First-principles data

At the DD-r²SCANH with spin-orbit coupling level, Mg2SeS in Pna21 shows an excess of the least direct gap over the band gap by DD-r2SCANH of 0.00 eV.

At the DFT (r2SCAN) level, CuCo₄Nb₃Ti₂Ge₅ in R3m, No. 160 shows a magnetic moment of 0.00 μB per atom.

According to rev-vdW-DF2, (NH4)2SiF6 in Fm-3m has a calculated band gap of 6.73 eV.

According to DFT (r2SCAN), alumina in Pmc2₁, No. 26 has a volume of 11.8 Å³ per atom. As measured, Al2O3 (R-3c) has a volume of 8.50 Å³/atom (diffraction).

According to DFT (r2SCAN), In₂GeTe₃ in Immm, No. 71 has a width of the hyperbolic range of photon energy of 0.00 eV, a chroma C* of 3, a lightness L* of 83, a redness a* of -3, a yellowness b* of 1 and a least plasma energy over polarisations of 4.39 eV.

According to DFT (r2SCAN), PdCaNa₈ in Cmcm, No. 63 has a ratio of the second-greatest to the greatest of the three principal plasma energies of 0.88, a share of sunlight that a flat surface absorbs of 13 %, a transmittance of daylight through a film 10 nm thick of 75 %, a plasmonic quality −ε1/ε2 at 633 nm of 4.98, a reflectance at 633 nm of 89 % and a contrast of the reflectance between polarisations at 633 nm of 4 points.

According to DFT (r2SCAN), ramsdellite-type titanium dioxide has a density of 3.90 g/cm³, an energy above competing phases of 57 meV/atom and a cohesive energy of 6.72 eV/atom. When it is measured, the density is 3.87 g/cm³ (TiO2-R (ramsdellite)). When TiO2 (phase not stated) is measured, the cohesive energy is 1913 kJ/mol, or 6.609 eV per atom (enthalpy of atomisation at 298.15 K).

According to DFT (r2SCAN), Th₄Ca₂P₅ in P3̄m1, No. 164 has a ratio of the second-greatest to the greatest of the three principal plasma energies of 1, a share of sunlight that a flat surface absorbs of 55 %, a transmittance of daylight through a film 200 nm thick of 1 %, a plasmonic quality −ε1/ε2 at 555 nm of 0.00, a reflectance at 555 nm of 24 % and a contrast of the reflectance between polarisations at 555 nm of 1 points.